{"formula": "CuBr-IV", "case": "+2.25% biaxial strain in the (001) plane, other dimensions held", "measured": "unstrained CuBr (F-43m): electronic permittivity 4.08 (square of refractive index); unstrained CuBr (zincblende, F-43m): refractive index 2.16 (single crystal, at 535 nm, 298 K)", "xc": "PBE+D3(BJ)", "remark": "doubtful: a control may not isolate what it is meant to, or may not be quite as described", "lowest optical phonon at the zone centre (negative if imaginary) [cm⁻¹]": 44.35, "mean electronic relative permittivity": 5.316, "long-wavelength refractive index (mean over directions)": 2.306}
{"formula": "PtNi3Si4", "sg": "Pm", "case": "-2.4% biaxial strain in the (001) plane, other dimensions held", "xc": "GGA-PBE", "remark": "doubtful: the average over energy may be far from the value at the Fermi level itself, and can even change the other way", "density of states within about 0.4 eV of the Fermi level [states/eV per atom]": 0.271}
{"formula": "cubic PbZrO3", "sg": "Pm-3m", "xc": "r²SCAN", "mean electron effective mass [m_e]": 0.29}
{"formula": "CoAgCu3", "sg": "I4mm", "xc": "PET-OMat-S (machine-learned potential)", "formation energy [eV/atom]": 0.1}
{"formula": "PtNiSi4", "sg": "R-3m", "case": "on the lattice of CoNiSi4", "xc": "GGA-PBE", "density of states within about 0.2 eV of the Fermi level [states/eV per atom]": 0.287}
{"formula": "GeAl2Te4", "sg": "R-3m", "xc": "r²SCAN+D3(BJ)", "density [g/cm³]": 5.468, "mean distance to the nearest neighbour [Å]": 2.728, "lattice constant a [Å]": 3.917, "lattice constant c [Å]": 43.67, "mean distance from the Al site to its 3 nearest neighbours [Å]": 2.664}
{"formula": "SiC", "sg": "P3m1", "xc": "GFN1-xTB (tight binding)", "remark": "doubtful: it relaxed to a cell whose proportions differ from the given one's by over 8%", "density of states within about 0.4 eV of the Fermi level [states/eV per atom]": 0.164}
{"formula": "Pb13Si3", "sg": "P3m1", "xc": "LDA", "remark": "doubtful: it includes the strain energy of another functional's geometry", "formation energy [eV/atom]": 0.4}
{"formula": "AuCdSn2", "sg": "P-6m2", "case": "P-6m2 order with 25% unlike pairs", "xc": "PET-OMAD-S (machine-learned potential)", "energy relative to the P-6m2 order with 50% unlike pairs [meV/atom]": 12.30}
{"formula": "rutile MoO2", "sg": "P4_2/mnm", "case": "-3% uniaxial strain along [110]", "xc": "LDA", "net magnetic moment [μB/atom]": 0.6}
{"formula": "scheelite SrWO4", "sg": "I4_1/a", "case": "+2.4% uniaxial strain along [001]", "xc": "HSE06@PBE", "calculated band gap [eV]": 6.2}
{"formula": "WN", "sg": "I4/mmm", "measured": "WN (P-6m2): volume 10.23 Å³/atom (diffraction)", "xc": "LDA", "volume [Å³/atom]": 11}
{"formula": "Pb2ZrSnO6", "sg": "Pmm2", "xc": "MACE-MPA-0 (machine-learned potential)", "volume [Å³/atom]": 15}
{"formula": "Mo2Te3S", "case": "two-dimensional (2D) nanosheet, +1.2% biaxial strain in its plane", "xc": "r²SCAN", "remark": "doubtful", "electron affinity [eV]": 3.9}
{"formula": "La2TaNbO8", "sg": "C2", "case": "-0.75% biaxial strain in the (100) plane", "xc": "GGA-PBEsol", "volume [Å³/atom]": 13}
{"formula": "LaLi2InO4", "sg": "C2/m", "case": "at 10 GPa", "xc": "GGA-PBEsol", "hole mass (harmonic mean over directions) [m_e]": 0.940}
{"formula": "V5CN4", "sg": "I4/m", "xc": "AM05", "remark": "doubtful: it includes the strain energy of another functional's geometry", "formation energy [eV/atom]": -1.1}
{"formula": "SnO", "case": "two-dimensional (2D) nanosheet", "xc": "HSE06", "calculated smallest direct gap [eV]": 3.767}
{"formula": "InGa3N4", "sg": "P3m1", "xc": "GGA-PBEsol", "volume [Å³/atom]": 12}
{"formula": "TiWGe2Si2", "sg": "Amm2", "xc": "r²SCAN", "density of states within about 0.2 eV of the Fermi level [states/eV per atom]": 0.356}
{"formula": "WNbO4", "sg": "P-6m2", "xc": "PBE+D3(BJ)", "formation energy [eV/atom]": -2.0}
{"formula": "PdSe", "sg": "P42/m", "case": "-3.6% uniaxial strain along [110]", "xc": "r²SCAN", "density of states within about 0.4 eV of the Fermi level [states/eV per atom]": 0.157}
{"formula": "TiO2", "sg": "P4_2/mnm", "case": "on the lattice of SnO2", "measured": "unstrained TiO2 (anatase, I41/amd): smallest direct gap 3.98 eV (experiment quoted from earlier work)", "xc": "GW (G₀W₀@PBE)", "calculated smallest direct gap [eV]": 2.611}
{"formula": "W2MoN3", "sg": "P3m1", "case": "-1% biaxial strain in the (0001) plane", "xc": "GGA-PBE", "density of states within about 0.4 eV of the Fermi level [states/eV per atom]": 0.680, "mean in-plane stress, positive in tension [GPa]": -4.306}